Computed values

formula; space group; system; theory; remark; result; measured
MgAlInHfO6; R3; -; HSE; -; formation energy -2.84 eV/atom; -
Y2Zn2Cd; P4/mbm, tetragonal; lattice parameters set to Y2Zn2In values; HSEsol; doubtful; D(E) averaged from about 0.2 eV below to about 0.2 eV above E_F 0.744 states/eV per atom; -
CaMnCl5; C2/c, monoclinic; -; GGA-PBEsol; -; magnetic moment 0.57 μB/atom; -
Nb10Si7; P-31m, trigonal; -; r²SCAN; -; "elastic stiffness coefficient c33 366.1 GPa; elastic stiffness coefficient c44 97.67 GPa; Poisson's ratio (Voigt–Reuss–Hill average) 0.255; speed of sound (longitudinal, polycrystalline) 7.151 km/s; polycrystalline transverse sound velocity 4.099 km/s; elastic-constant Debye temperature T_D 538.2 K"; -
Cu2HgSiO4; Pmn2_1, orthorhombic; -; r²SCAN; -; formation energy -1.34 eV/atom; -
LaBaO2Br; I4mm, tetragonal; lattice parameters set to LaPbO2Br values; GGA-PBEsol; -; "elastic stiffness coefficient c33 62.01 GPa; elastic stiffness coefficient c44 13.57 GPa; Poisson's ratio (Voigt–Reuss–Hill average) 0.309; speed of sound (longitudinal, polycrystalline) 3.780 km/s; polycrystalline transverse sound velocity 1.986 km/s; elastic-constant Debye temperature T_D 238.7 K"; -
Ni3GeS4; Amm2, orthorhombic; -; PET-OMat-S (machine-learned potential); -; total-energy difference E − E(ordered I-42m) 23.75 meV atom⁻¹; -
hcp aluminum; -; +1.6% uniaxial deformation along [0001]; HSE; doubtful: the k-mesh, or the interpolation on it, may be too coarse; atomic volume 16.5 Å³/atom; unstrained Al (Fm-3m): volume 16.41 Å³/atom (diffraction)
Nb2MnSe4; C2/m, monoclinic; spin-paired calculation; r²SCAN; -; calculated band gap 0.00 eV; -
C12H36Cl12O6S6Tc3; P-1, triclinic; -; DD-RSH-CAM; -; magnetic moment 0.12 μB/atom; -
Ti2PtNiSi2; R3m; -; PET-OMat-S+D3(BJ) (machine-learned potential); without LO-TO splitting; highest-frequency Γ mode without LO–TO splitting 351 cm-1; -
zinc-blende magnesium selenide; -; (001) in-plane biaxial strain of -3%; GGA-PBEsol; -; "absorption edge at α = 10 μm⁻¹ 3.872 eV; R at 589 nm 17.66 %; refractive index at 589 nm 2.450; optical constant k at λ = 589 nm 0.000; refractive index at 193 nm 2.411; optical constant k at λ = 193 nm 1.598"; unstrained MgSe (phase not stated): refractive index 2.44 (at 589 nm)
PbNb2O2F8; P-1, triclinic; -; HSE06+BSE; -; "exciton binding energy (lowest direct state) 2.753 eV; lowest optically allowed excitonic transition energy 4.006 eV; BSE refractive index at 589 nm 1.746"; -
iron monoaluminide; Pm-3m, cubic; -; HSE; doubtful: the cells may be in different spin or electronic states, so their differences needn't come from the stated change; "D(E) averaged from about 0.2 eV below to about 0.2 eV above E_F 0.787 states/eV per atom; spin polarization around the Fermi energy -85.57 %; maximum local spin moment 1.043 μB"; ordered moment 0 μB (for Fe)
SrMnZnAs; P4/nmm; -; HISS; -; magnetic moment 1.18 μB/atom; -
In2TaNbO8; P2; +2.4% biaxial strain in the (010) plane, other dimensions held; GGA-PBEsol; -; ⟨σ_∥⟩ (tension positive) 9.095 GPa; -